As measured, Pt2Si (I4/mmm) has a volume of 15.49 Å³/atom (diffraction). Calculations on tetragonal Pt$_{2}$Si (diplatinum silicide) [I4/mmm, no. 139] with LDA yield a volume of 15.0 Å³ per atom.

Experiment gives Cu3Pt (Pm-3m) a band gap of 0 eV (ordered L1_2, metallic, no gap). With PBE+SOC, we obtain for cubic Cu$_{3}$Pt [Pm$\bar{3}$m, no. 221] a calculated band gap of 0.00 eV.

Measurements on SiC (F-43m) at ambient pressure find a volume of 10.35 Å³/atom (diffraction). With PET-OMAD-S (machine-learned potential), we obtain for beta-silicon carbide (4 GPa) a volume of 10.2 Å³ per atom.

Calculations on B19 MoPt (+0.75% isotropic strain within the (010) plane) with r²SCAN yield a volume of 15.3 Å³ per atom.

As measured, unstrained CuGaO2 (rhombohedral delafossite, R-3m) has a highest zone-centre phonon of 729 cm⁻¹ (Raman spectroscopy). Calculations on delafossite CuGaO2 [R-3m] (+3.6% uniaxial strain along [0001]) with PBEsol (remark: without LO-TO splitting) yield a top optical phonon of 650 cm⁻¹.

With PET-OMat-S+D3(BJ) (machine-learned potential), we obtain for rhombohedral Cu$_{2}$GaInO$_{4}$ [R$\bar{3}$m, no. 166] (remark: without LO-TO splitting) a top optical phonon of 711 cm⁻¹.

Calculations on cubic Na$_{2}$O (sodium oxide) [Fm$\bar{3}$m, no. 225] (2.5 GPa) with PET-OMAD-S (machine-learned potential) yield a longitudinal speed of sound in a polycrystal of 6.364 km/s, a transverse speed of sound in a polycrystal of 3.581 km/s and an elastic Debye temperature of 498.1 K.

With WC, we obtain for tetragonal LaSCl (lanthanum sulfide chloride) [P4/nmm, no. 129] a calculated band gap of 2.64 eV.

With mBJ, we obtain for tetragonal InN$_{2}$Sc [P$\bar{4}$m2, no. 115] a calculated band gap of 2.39 eV.

Calculations on rhombohedral BeHgS$_{2}$ [R3m, no. 160] (uniaxial strain ε = +1.2% along [0001]) with PBEsol on HSE06 bands with spin–orbit coupling yield an electron mobility at 300 K (mean over directions) of 299.5 cm²/(V s), an electron mobility at 300 K (along the stress) of 420.0 cm²/(V s), an electron mobility at 300 K (across the stress, on average) of 239.2 cm²/(V s), a hole mobility at 300 K (mean over directions) of 24.38 cm²/(V s), a hole mobility at 300 K (along the stress) of 17.88 cm²/(V s) and a hole mobility at 300 K (across the stress, on average) of 27.63 cm²/(V s).

Calculations on marcasite-type iron diselenide [Pnnm, no. 58] (-2.4% isotropic strain within the (100) plane) with PBEsol (remark: without LO-TO splitting) yield a top optical phonon of 347 cm⁻¹.

When SrO (Fm-3m) is measured, the band gap is 5.9 eV (rock-salt). Calculations on B1 strontium oxide with GLLB-SC yield a calculated band gap of 6.95 eV.